{"compound": "hcp Fe", "space_group": "P63/mmc", "method": "SevenNet-0 (machine-learned potential)", "average volume per atom [Å^3/atom]": 10, "expt.": "Fe (Im-3m): volume = 11.64 Å³/atom (10 K, diffraction)"}
{"compound": "Al3NPSb", "space_group": "Cm", "system": "uniaxially strained by +0.5% along [100]", "method": "PET-MAD-S 1.6 (machine-learned potential)", "average volume per atom [Å^3/atom]": 19}
{"compound": "YSc4BN6", "space_group": "P4mm", "method": "MACE-MPA-0 (machine-learned potential)", "average volume per atom [Å^3/atom]": 12}
{"compound": "KCrF3", "space_group": "C2/m", "method": "DFT (PBE)", "average volume per atom [Å^3/atom]": 15, "expt.": "volume = 14.55 Å³/atom (diffraction)"}
{"compound": "GeTeO4", "space_group": "Cmmm", "method": "MACE-MPA-0 (machine-learned potential)", "average volume per atom [Å^3/atom]": 12}
{"compound": "ordered Ga0.5Al0.5As", "space_group": "C2", "method": "DFT (PBE)", "average volume per atom [Å^3/atom]": 24}
{"compound": "HgBa2Ca2Cu3O8", "space_group": "P4/mmm", "method": "SevenNet-0 (machine-learned potential)", "average volume per atom [Å^3/atom]": 15}
{"compound": "AuCuSn", "space_group": "I4/mmm", "method": "PET-MAD-S 1.6 (machine-learned potential)", "average volume per atom [Å^3/atom]": 18}
{"compound": "YSc2N3", "space_group": "P-3m1", "method": "MACE-MPA-0 (machine-learned potential)", "average volume per atom [Å^3/atom]": 13}
{"compound": "Nb2CAs", "space_group": "Pmc2_1", "system": "at 4.5 gigapascals", "method": "optB88-vdW", "average volume per atom [Å^3/atom]": 16}
{"compound": "As", "space_group": "Pm-3m", "method": "rSCAN", "average volume per atom [Å^3/atom]": 20, "expt.": "As (R-3m): volume = 21.53 Å³/atom (diffraction)"}
{"compound": "CdZn2Se3", "space_group": "P3m1", "method": "vdW-DF-cx", "average volume per atom [Å^3/atom]": 25}
{"compound": "ordered Mg0.4Zn0.6O", "space_group": "R3m", "system": "at 2 gigapascals", "method": "SevenNet-0 (machine-learned potential)", "average volume per atom [Å^3/atom]": 12}
{"compound": "rutile VO2", "method": "r2SCAN meta-GGA", "average volume per atom [Å^3/atom]": 10, "expt.": "volume = 9.77 Å³/atom (diffraction)"}
{"compound": "Ge2Sc2Te5", "space_group": "P-3m1", "method": "DFT-LDA", "average volume per atom [Å^3/atom]": 27}
{"compound": "Hg7S4Se3", "space_group": "R3m", "method": "DFT (PBEsol)", "average volume per atom [Å^3/atom]": 27}